First-principles data

CaZnSn [P63mc], at 1 GPa; DFT (PBEsol); near-Fermi-level density of states (DOS, window half-width ≈ 0.2 eV) 0.120 states/eV per atom
tungsten dinitride [P6̄m2], ε_biax = +1.2% in the (101̄0) plane; DFT (PBEsol); ε(0) 14.0
Bi1 Ca4 O1 P1 [I4mm]; DFT (r2SCAN); direction-averaged hole mass mh (harmonic mean) 0.332 mₑ
Mg1 S2 Se4 Zn5 [Cm]; TASK; direction-averaged hole mass mh (harmonic mean) 0.485 mₑ
barium zirconium oxide [I4/mcm], ε_biax = -3% in the (001) plane; DFT (r2SCAN) (remark: without LO-TO splitting); ω_max(Γ) 833 1/cm [measured: unstrained BaZrO3 (cubic perovskite, Pm-3m): highest zone-centre phonon = 520 cm⁻¹ (ceramic, IR spectroscopy)]
Al3 As2 In3 N3 Sb1 [Cm]; DFT (r2SCAN); formation energy from the elements -0.31 eV per atom
Bi1 In1 O2 Y6 [Fm3̄m]; BEEF-vdW; computed band gap 0.00 eV
Br3 Li6 N1 [P3̄m1]; DFT (r2SCAN); volume 16.1 Å3/atom [measured: Br3 Li6 N1 (Fm-3m): volume = 17.59 Å³/atom (diffraction)]